compound & symmetry & case & expt. & theory & remark & result \\
\hline
ordered Cs0.5Li0.5I & P4/nmm & uniaxially strained by +3% along [001], zero transverse strain & - & GAM & without LO-TO splitting & highest zone-center phonon 301 cm-1 \\
ordered Ge0.5Si0.5O2 & Cmmm & -2% (001) biaxial strain & - & HSE06+BSE & - & refractive index at 589 nm with excitons 1.917 \\
CaZr2Ni2 & I4/mmm & lattice fixed to that of CaZr2Ir2 & - & r2SCAN+rVV10 & - & density of states within about 0.2 eV of the Fermi level 0.707 states/eV per atom \\
Ta4Ti2C3 & P3m1 & - & - & rev-vdW-DF2 & - & calculated band gap 0.00 eV \\
Cd2GeO4 & I-42m & - & - & GGA-PBEsol & - & elastic constant C13 63.28 GPa; elastic constant C33 63.02 GPa; elastic constant C44 21.35 GPa; Poisson's ratio (Hill average) 0.389; longitudinal speed of sound in a polycrystal 4.144 km/s; transverse speed of sound in a polycrystal 1.764 km/s \\
Sr2Bi2O7 & Imma & +0.5% (010) biaxial strain & - & GGA-PBEsol & - & lowest optical phonon at the zone centre (negative if imaginary) 43.72 cm⁻¹ \\
ordered Sn0.5Ge0.5 & P63mc & - & - & GGA-PBEsol & - & density of states within about 0.2 eV of the Fermi level 0.040 states/eV per atom \\
r-BN & - & uniaxially strained by +2% along [11-20], zero transverse strain & - & GFN1-xTB (tight binding) & - & energy relative to the unstrained cell 9.303 meV/atom; uniaxial stress, positive in tension 15.81 GPa \\
ZrRuPdGa & F-43m & - & - & HISS & without LO-TO splitting & highest zone-center phonon 213 cm-1 \\
ordered Mg0.5Zn0.5S & I-42d & uniaxial [110] strain of +2% & - & GGA-PBEsol & - & calculated band gap 2.60 eV \\
Ta3Ge2Sn & P3m1 & - & - & GGA-PBEsol & without LO-TO splitting & highest zone-center phonon 221 cm-1 \\
SmOsGe3 & I4mm & lattice fixed to that of LaOsGe3 & - & GGA-PBEsol & - & mean distance to the nearest neighbour 2.561 Å; mean distance from the Sm site to its 17 nearest neighbours 3.364 Å \\
IrNi2Ag & R-3m & - & - & PET-OMat-S (machine-learned potential) & - & volume 13.5 Å³/atom \\
VO2 & Fm-3m & lattice fixed to that of CrO2 & - & LDA+U & - & lowest optical phonon at the zone centre (negative if imaginary) 205.4 cm⁻¹ \\
Ti2Ni & I4/mmm & +1.2% (001) biaxial strain & unstrained Ti2Ni (Fd-3m): volume 15.11 Å³/atom (diffraction) & r2SCAN+rVV10 & - & volume 14.5 Å³/atom \\
ordered AlAs0.8Sb0.2 & I-4 & uniaxial [001] strain of +1.6% & - & PET-MAD-S 1.6 (machine-learned potential) & - & mean lattice thermal conductivity at 300 K 38.37 W/(m K); lattice thermal conductivity across the c axis at 300 K 38.74 W/(m K); lattice thermal conductivity along the c axis at 300 K 37.62 W/(m K); mean lattice thermal conductivity at 300 K with a single isotope of each element 38.82 W/(m K) \\